First-principles data

DFT (LDA) gives t-hafnium oxide a volume of 10.6 Å³ per atom. In the lab, HfO2 (P21/c) shows a volume of 11.53 Å³/atom (diffraction).

PBE+D3(BJ) predicts that lead(II) oxide (Pmn2$_1$) has a volume of 18.9 Å³ per atom. When PbO (P4/nmm) is measured, the volume is 19.63 Å³/atom (78 K, diffraction).

PET-MAD-S 1.6 (machine-learned potential) predicts that ZrMoN$_2$ (P-6m2) has a shear modulus (Hill average) of 144.8 GPa, a Young's modulus (Hill average) of 363.2 GPa, an elastic constant C11 of 437.6 GPa, an elastic constant C12 of 179.8 GPa, an elastic constant C13 of 120.6 GPa and an elastic constant C33 of 499.8 GPa.

PET-OMat-S (machine-learned potential) predicts that CoNiSi$_2$ (P4/mmm) ((100) biaxial strain, ε = -1.2%) has an energy relative to the unstrained cell of 0.898 meV/atom and a mean in-plane stress, positive in tension of -1.021 GPa.

DFT-PBE predicts that Mn5CuSb2 (I4/mcm) has a lattice constant a of 9.936 Å and a lattice constant c of 5.016 Å.

PBE+D3(BJ) predicts that CaSn$_2$ZnO$_4$ (I4mm) ((001) biaxial strain, ε = +1%) has a strain normal to the (001) plane of -1.508 %.

DFT-PBEsol predicts that Hf$_2$NbTiO$_8$ (P-42m) ((001) biaxial strain, ε = -1.5%) has a lattice constant a of 4.958 Å.

DFT-PBE gives Ba2ZrTiO6 (P4mm) a computed smallest direct gap of 2.005 eV.